Compound  Space group  System  Functional  Result  expt.
orthorhombic GeSiO4  Cmmm, orthorhombic  -  PBE+D3(BJ)  lowest optical phonon at the zone centre (negative if imaginary) 162.9 cm⁻¹  -
rock-salt silver(I) chloride  -  ε_biax = +0.5% in the (001) plane  LDA  lowest optical phonon at the zone centre (negative if imaginary) 123.7 cm⁻¹; mean electronic relative permittivity 5.834; long-wavelength refractive index (mean over directions) 2.416; birefringence (extraordinary less ordinary index) 0.018  unstrained AgCl (Fm-3m): electronic permittivity = 4 (square of refractive index), refractive index = 2.071 (at 589.3 nm)
orthorhombic RbLiGe2  Imm2, orthorhombic  -  PET-MAD-S 1.6 (machine-learned potential)  lowest optical phonon at the zone centre (negative if imaginary) 46.96 cm⁻¹  -
rhombohedral cadmium(II) chloride  R-3m, rhombohedral  -  vdW-DF-C09  lowest optical phonon at the zone centre (negative if imaginary) 140.7 cm⁻¹  -
trigonal TlGaBi2  P3m1, trigonal  -  PET-OMat-S (machine-learned potential)  lowest optical phonon at the zone centre (negative if imaginary) 18.29 cm⁻¹  -
tetragonal Ge2Si  I-4m2, tetragonal  ε_biax = +2% in the (110) plane  PET-MAD-S 1.6 (machine-learned potential)  lowest optical phonon at the zone centre (negative if imaginary) 87.10 cm⁻¹  -
orthorhombic Fe5Co2Pd2Ni  Amm2, orthorhombic  -  MACE-MPA-0 (machine-learned potential)  lowest optical phonon at the zone centre (negative if imaginary) -42.70 cm⁻¹  -
2H-ScCuO2  P63/mmc  +2.4% biaxial strain in the (10-10) plane, other dimensions held  rigid-ion Morse (force field)  lowest optical phonon at the zone centre (negative if imaginary) 35.17 cm⁻¹  -
tetragonal BaNi2AsSb  I4mm, tetragonal  -  PBEsol  lowest optical phonon at the zone centre (negative if imaginary) -56.21 cm⁻¹  -
cubic NiPd3  Pm-3m, cubic  -  EAM (force field)  lowest optical phonon at the zone centre (negative if imaginary) 135.4 cm⁻¹  -
NiAs-type SnCu  -  -1.5% [0001] uniaxial strain  LDA  lowest optical phonon at the zone centre (negative if imaginary) 130.7 cm⁻¹  -
tetragonal lanthanum oxytelluride  I4/mmm, tetragonal  -  PBE  lowest optical phonon at the zone centre (negative if imaginary) 66.73 cm⁻¹; mean electronic relative permittivity 7.055; long-wavelength refractive index (mean over directions) 2.656; birefringence (extraordinary less ordinary index) -0.243  -
BiSbSe3  -  free-standing 2D crystal  PBEsol  lowest optical phonon at the zone centre (negative if imaginary) 45.40 cm⁻¹  -
trigonal Cu2InAlSe4  P-3m1, trigonal  -  PBE  lowest optical phonon at the zone centre (negative if imaginary) 11.14 cm⁻¹  -
orthorhombic Fe2RhPd3Ni2  Pmmm, orthorhombic  -  MACE-MPA-0 (machine-learned potential)  lowest optical phonon at the zone centre (negative if imaginary) 109.1 cm⁻¹  -
cubic ZrPtGe  F-43m, cubic  at 4 GPa  PBEsol  lowest optical phonon at the zone centre (negative if imaginary) 185.7 cm⁻¹; mean electronic relative permittivity 16.88  -
rhombohedral H2TaNbO6  R-3, rhombohedral  -  MACE-MPA-0 (machine-learned potential)  lowest optical phonon at the zone centre (negative if imaginary) -1338 cm⁻¹  -
rhombohedral Hg2SeTe  R3m, rhombohedral  -  r²SCAN  lowest optical phonon at the zone centre (negative if imaginary) 17.17 cm⁻¹  -
rutile hafnia  -  -  LDA  lowest optical phonon at the zone centre (negative if imaginary) 96.09 cm⁻¹  -
cubic NbRu2Ti  Fm-3m, cubic  -  PBEsol  lowest optical phonon at the zone centre (negative if imaginary) 178.5 cm⁻¹  -
HfCo3C2  P6/mmm  -  MACE-MPA-0 (machine-learned potential)  lowest optical phonon at the zone centre (negative if imaginary) 81.36 cm⁻¹  -
monoclinic PbGe4SiN8  C2/m, monoclinic  -  PET-OMat-S (machine-learned potential)  lowest optical phonon at the zone centre (negative if imaginary) 91.35 cm⁻¹  -
orthorhombic potassium aluminum tetrafluoride  Cmmm, orthorhombic  -  PBEsol  lowest optical phonon at the zone centre (negative if imaginary) 48.28 cm⁻¹; mean electronic relative permittivity 1.916; long-wavelength refractive index (mean over directions) 1.384  -
orthorhombic InGaNSb  Pmm2, orthorhombic  -  PBEsol  lowest optical phonon at the zone centre (negative if imaginary) 71.21 cm⁻¹  -
SiSn  Pmma  -1.5% biaxial strain in the (001) plane  PBE  lowest optical phonon at the zone centre (negative if imaginary) 53.57 cm⁻¹  -
gallium(II) selenide  -  free-standing 2D crystal  MACE-MPA-0 (machine-learned potential)  lowest optical phonon at the zone centre (negative if imaginary) 56.85 cm⁻¹  -
trigonal Na2AgI3  P-3m1, trigonal  ε_biax = +1.6% in the (0001) plane  LDA  lowest optical phonon at the zone centre (negative if imaginary) 44.51 cm⁻¹  -
CdGa2SnO6  P-6m2  -  MACE-MPA-0 (machine-learned potential)  lowest optical phonon at the zone centre (negative if imaginary) -204.0 cm⁻¹  -
8H-zinc sulphide  -  -  PBEsol  lowest optical phonon at the zone centre (negative if imaginary) 33.24 cm⁻¹; mean electronic relative permittivity 6.084  ZnS (phase not stated): electronic permittivity = 5.17
rhombohedral MnFeC2O6  R-3, rhombohedral  -  PET-OMat-S (machine-learned potential)  lowest optical phonon at the zone centre (negative if imaginary) 168.4 cm⁻¹  -
HfAsI  P3m1  -  PBE+D3(BJ)  lowest optical phonon at the zone centre (negative if imaginary) 77.02 cm⁻¹; mean electronic relative permittivity 12.26  -
orthorhombic osmium diantimonide  Pnnm, orthorhombic  +2% [100] uniaxial strain  r²SCAN  lowest optical phonon at the zone centre (negative if imaginary) 97.01 cm⁻¹  -